DFT-r2SCAN predicts that tetragonal SrTi₂ZrO₆ [P4/mmm, tetragonal] (at 8 GPa) has a volume of 11.1 Å3/atom.

MACE-MPA-0 (machine-learned potential) gives hexagonal AuMg₃ [P6̄m2, hexagonal] a volume of 21.3 Å3/atom. Experiment gives AuMg3 (P-3c1) a volume of 19.73 Å³/atom (diffraction).

MACE-MPA-0 (machine-learned potential) predicts that MgCa2Zn2O5 [R3m] has a volume of 14.7 Å3/atom.

DFT (LDA) predicts that anatase titanium dioxide (biaxially strained by -1% in the (001) plane) has a volume of 11.1 Å3/atom. In experiments on unstrained TiO2 (I41/amd), the volume is 11.35 Å³/atom (298 K, diffraction).

DFT-PBEsol gives orthorhombic LaLuAl₂O₆ [Imm2, orthorhombic] a volume of 10.4 Å3/atom.

CHGNet 0.3.0 (machine-learned potential) predicts that hexagonal CsMnI₃ (cesium manganese iodide) [P6₃/mmc, hexagonal] (biaxially strained by -3.6% in the (0001) plane) has a volume of 40.1 Å3/atom. As measured, unstrained CsMnI3 (P63/mmc) has a volume of 40.42 Å³/atom (diffraction).

DFT-PBE predicts that rhombohedral SrAl₂NbO₆ [R32, rhombohedral] has a volume of 10.5 Å3/atom.

DFT-PBEsol gives cubic SrB₆ (strontium hexaboride) [Pm3̄m, cubic] (uniaxial [110] strain of -1.6%) a volume of 10.3 Å3/atom.

GFN1-xTB (tight binding) gives trigonal GeBi₄Te₇ [P3̄m1, trigonal] (biaxially strained by +3% in the (0001) plane) a volume of 29.3 Å3/atom.

MACE-MPA-0 (machine-learned potential) predicts that LiCuCl2 [R-3m] (at 3 GPa) has a volume of 16.1 Å3/atom.

vdW-DF-cx predicts that trigonal AlYO₃ [P3m1, trigonal] (at 4 GPa) has a volume of 11.3 Å3/atom. Experimentally, AlYO3 (P63/mmc) at ambient pressure has a volume of 12.34 Å³/atom (diffraction).

DFT-PBEsol gives trigonal In₂GaP₃ [P3m1, trigonal] a volume of 23.6 Å3/atom.